Formula; Space group; System; Method; Volume [Å³ per atom]; observed
1T-tin(IV) selenide; P-3m1; -; r2SCAN+D3(BJ); 26.3; volume 25.64 Å³/atom (diffraction)
In3P2As; Imm2; -; DFT (r2SCAN); 26.6; -
Na2HgSiS4; I-42m; -; DFT (PBEsol); 24.0; -
MnOsAl intermetallic; P4/nmm; uniaxial strain ∥ [100]: +2%; hybrid DFT (HSE06); 12.5; -